Crystal, Space group, Case, Theory, Remark, Result, measured
Sr2SnI6, #166, "neutral H_{i}, 36-atom supercell, referenced to the pure elements", r2SCAN+rVV10, -, formation energy E_f 1.98 eV, -
Ag3Sn, -, "slab model of the (0001) surface, roughly 7 Å in thickness, outermost Sn sites occupied by In", GGA-PBEsol, -, mean NN distance 2.917 Å; thickness t measured between outermost atomic centres 4.843 Å; separation between a replacement atom and the closest atom in the rest of the thin film 2.966 Å, -
In2Al5As6Sb, #8, "neutral Al_{As} (site 1 of 6), 42-atom simulation cell", r2SCAN meta-GGA, "doubtful: the moment doesn't fit the electron count, so bands are partly filled on this k-mesh", total magnetization of the cell 1.75 μ_B; maximum local spin moment 0.290 μ_B, -
Bi12SnO20, #197, -, HSE06 hybrid DFT, -, calculated largest gap near EF 3.638 eV; calculated gap between the highest occupied and lowest unoccupied levels 3.638 eV, "band gap 2.86 eV (powder, 295 K, diffuse reflectance)"
In2SnS, #122, -, HISS, -, calculated largest gap near EF 0.442 eV; calculated gap between the highest occupied and lowest unoccupied levels 0.442 eV, -
HfZrIr6B, F-43m, -, r2SCAN meta-GGA, -, formation energy -0.92 eV atom⁻¹, -
Pt5SnP, #123, "neutral Va_{Pt} (11-fold site), 28-atom simulation cell", r2SCAN-L, -, average DOS within approximately ±0.4 eV of the Fermi level 0.369 states/eV per atom, -
MgYNiCu, #216, "Cd_{Mg}, 1 in every 8 substituted", HSE12s, -, average DOS within approximately ±0.4 eV of the Fermi level 0.558 states/eV per atom, -
Hf3Co2Zn3, #189, -, MACE-MPA-0 (machine-learned potential), -, elastic constant C44 68.48 GPa; Poisson's ratio (Voigt–Reuss–Hill average) 0.311; vL (polycrystal) 4.219 km/s; S-wave velocity of the polycrystalline material 2.207 km/s; elastic Debye temperature θD 289.9 K, -
Si2Sb2TeS5, #1, -, HSE06+D3(BJ), -, median of the energy distribution of optical transitions 4.252 eV, -
Na2TlInS4, #10, "Zn_{Tl}, 1 in every 4 substituted", SG4, -, ΔE_sub 0.15 eV, -
Ga4Al3N3P4, Cm, "neutral Al vacancy (next to 1 N), 42-atom cell, from the pure elements", PET-OMat-S (machine-learned potential), -, formation energy E_f 3.55 eV, -